First-principles data

At the DFT-HSE06 level, Cu2GaAlS4 [I-4] shows a calculated energy band gap of 2.65 eV.
At the DFT-r2SCAN level, Dy3 Te2 Tl1 [C2/m, No. 12] (remark: 4f levels left out) shows a calculated energy band gap of 0.00 eV.
According to DFT-HSE06, Ge4 O9 Sn1 [C2, No. 5] has a calculated energy band gap of 4.67 eV.
At the DFT-HSE06 level, Ge1 P1 Y2 [Cmcm, No. 63] shows a calculated energy band gap of 0.00 eV.
According to DFT-r2SCAN, Ba2 N3 V1 [Cmce, No. 64] has a calculated energy band gap of 1.78 eV.
At the DFT-HSE06 level, Er3ScS6 [P21/m] (remark: 4f levels left out) shows a calculated energy band gap of 1.77 eV.
At the DFT-HSE06 level, Al1 F4 Tl1 [P4/mmm, No. 123] shows a calculated energy band gap of 5.46 eV.
According to DD-RSH-CAM with spin-orbit coupling, Ag2 Ga2 S3 Te1 [C2, No. 5] has a calculated energy band gap of 2.27 eV.
As measured, In3 Se4 (phase not stated) has an optical gap of 0.55 eV (approximate, self-doped n-type). According to r2SCAN+rVV10, In3 Se4 [R$\bar{3}$m, No. 166] has a calculated energy band gap of 0.00 eV.
Experimentally, Mg0.5Zn0.5O (alloy, P63mc) has a band gap of 4.5 eV (film). According to DFT-r2SCAN, ordered Mg$_{0.5}$Zn$_{0.5}$O [I$\bar{4}$2d, No. 122] has a calculated energy band gap of 2.57 eV.
According to r2SCAN+rVV10, Au1 Na1 P1 [Cmce, No. 64] (remark: without spin-orbit coupling) has a calculated energy band gap of 0.08 eV.
At the r2SCAN+rVV10 level, Cu2MgSiTe3S [Cm] shows a calculated energy band gap of 1.17 eV.